Simulation summary

With GGA-PBEsol, we obtain for Cd (Fm-3m) a ρ of 8.912 g/cc, a mean NN distance of 3.094 Å, an a-axis lattice constant of 4.376 Å and a Cd-site bond length averaged over the 12 nearest neighbours of 3.094 Å. As measured, Cd (P63/mmc) has a density of 8.64 g/cm³ (given as specific gravity).
With GGA-PBEsol, we obtain for iron monoantimonide (FeSb) (P6_3/mmc) (remark: doubtful) a ρ of 8.973 g/cc, a mean NN distance of 2.528 Å, an a-axis lattice constant of 3.912 Å, a unit-cell parameter c of 4.960 Å and a Sb-site bond length averaged over the 6 nearest neighbours of 2.577 Å. Experimentally, FeSb (P63/mmc) has a density of 8.05 g/cm³ (hexagonal, X-ray diffraction) and a = 4.06 Å (hexagonal, X-ray diffraction).
Calculations on HfC (P63/mmc) (started as NiAs type) with GGA-PBEsol yield a ρ of 12.25 g/cc, a mean NN distance of 2.349 Å, an a-axis lattice constant of 3.231 Å, a unit-cell parameter c of 5.714 Å and a minimum nearest-neighbour distance for Hf of 2.349 Å. Experimentally, HfC (fcc, Fm-3m) has a density of 12.76 g/cm³.
With GGA-PBEsol, we obtain for CuMnSe7V2 (C2) a ρ of 5.167 g/cc, a mean NN distance of 2.359 Å, an a-axis lattice constant of 7.267 Å, a unit cell dimension b of 10.73 Å, a unit-cell parameter c of 6.426 Å and a conventional-cell β of 97.36 deg.
With GGA-PBE, we obtain for HfTa2V4N7 (C2/m) a ρ of 10.01 g/cc, a mean NN distance of 2.052 Å, an a-axis lattice constant of 9.977 Å, a unit cell dimension b of 3.020 Å, a unit-cell parameter c of 9.319 Å and a conventional-cell β of 95.63 deg.
With GGA-PBEsol, we obtain for E-phase NiSiTi a ρ of 5.822 g/cc, a mean NN distance of 2.375 Å, an a-axis lattice constant of 6.093 Å, a unit cell dimension b of 3.626 Å, a unit-cell parameter c of 6.952 Å and a Ni-site bond length averaged over the 4 nearest neighbours of 2.307 Å. Experiment gives it a = 6.148, b = 3.67, c = 7.017 Å (diffraction, on the paper's own axes).
Calculations on CdLa2S4 (I-42d) with GGA-PBE yield a ρ of 5.138 g/cc, a mean NN distance of 2.752 Å, an a-axis lattice constant of 8.625 Å, a unit-cell parameter c of 9.010 Å and a S-site bond length averaged over the 4 nearest neighbours of 2.871 Å. As measured, CdLa2S4 (Th3P4 type, I-43d) has a density of 5.12 g/cm³ (experimental density).
With r²SCAN, we obtain for HfNbRe2 (C2/m) a ρ of 16.08 g/cc, a mean NN distance of 2.743 Å, an a-axis lattice constant of 5.623 Å, a unit cell dimension b of 8.900 Å, a unit-cell parameter c of 2.844 Å and a conventional-cell β of 110.9 deg.
With GGA-PBEsol, we obtain for boron nitride (BN) (F-43m) a ρ of 3.520 g/cc, a mean NN distance of 1.561 Å, an a-axis lattice constant of 3.605 Å and a minimum nearest-neighbour distance for B of 1.561 Å. Measurements on it find a density of 3.48 g/cm³ (cubic, theoretical full density) and a = 3.615 Å (zincblende, 298 K).
With r2SCAN+D3(BJ), we obtain for SSeSn (P3m1) (P3m1 order with 40% unlike pairs) a ρ of 5.169 g/cc, a mean NN distance of 2.627 Å, an a-axis lattice constant of 3.743 Å and a unit-cell parameter c of 30.41 Å.
Calculations on PdPtV6 (Pm-3) (-0.75% biaxial strain in the (001) plane) with GGA-PBEsol yield a ρ of 9.488 g/cc, a mean NN distance of 2.429 Å, a minimum first-shell distance around Pd of 2.641 Å, a longest center-to-vertex distance in the Pd coordination polyhedron of 2.663 Å and a perpendicular strain ε_⊥ along the (001) normal of 0.521 %.
Calculations on Mg2HfSiO6 (Cc) with GGA-PBEsol yield a ρ of 5.239 g/cc, a mean NN distance of 1.832 Å, an a-axis lattice constant of 10.55 Å, a unit cell dimension b of 8.831 Å, a unit-cell parameter c of 5.221 Å and a conventional-cell β of 113.7 deg.